Calculated properties

We ran SOGGA11 on chalcopyrite AgAlSe2 [I-42d] (remark: doubtful: it includes the strain energy of another functional's geometry) and found that its formation energy from the elements is -0.59 eV atom⁻¹.
We ran SOGGA on Sn3PbS8 [P422] (remark: doubtful: it includes the strain energy of another functional's geometry) and found that its alloy formation enthalpy from the I4/mcm parent compounds PbS2 and SnS2 is 1.030 meV atom⁻¹.
When Ti2MoNi [Fm-3m] (on the lattice of Ti2MoAl) is calculated with LAK, the net magnetic moment μ is 0.06 μB per atom.
We ran GGA-PBEsol on Y4Ag3AuTe2 [Imm2, orthorhombic] and found that its theoretical bandgap is 0.00 eV.
We ran r²SCAN on HgIn2Te2Se2 [P2, monoclinic] and found that its electron effective mass is 0.11 m₀.
Experiment gives BiCuSeO (P4/nmm) a band gap of 0.84 eV (tetragonal ZrSiCuAs-type, powder, UV-Vis-NIR diffuse reflectance). We ran HSE on BiCuSeO [P4/nmm] and found that its theoretical bandgap is 1.22 eV.
We ran PET-OMat-S (machine-learned potential) on CuSbS [Pmn21] and found that its incompressibility is 72 GPa.
When Cd2BeSeTe2 [P3m1, trigonal] is calculated with r²SCAN, the formation energy from the elements is -0.56 eV atom⁻¹.
We ran GGA-PBEsol on Cu2STe [I-42d] and found that its formation energy from the elements is -0.11 eV atom⁻¹.
We ran HSE12s on MgSbAs [I212121, orthorhombic] and found that its polycrystalline longitudinal elastic wave velocity vl is 3.640 km/s, its polycrystalline shear wave velocity is 2.024 km/s and its ΘD (elastic) is 223.2 K.
We ran HSE on Ge3HfO8 [C2/m] and found that its theoretical direct band gap is 3.956 eV.
We ran HSE on Mg6AuAg [I4/mmm, tetragonal] and found that its volume per atom is 20.1 Å³/atom.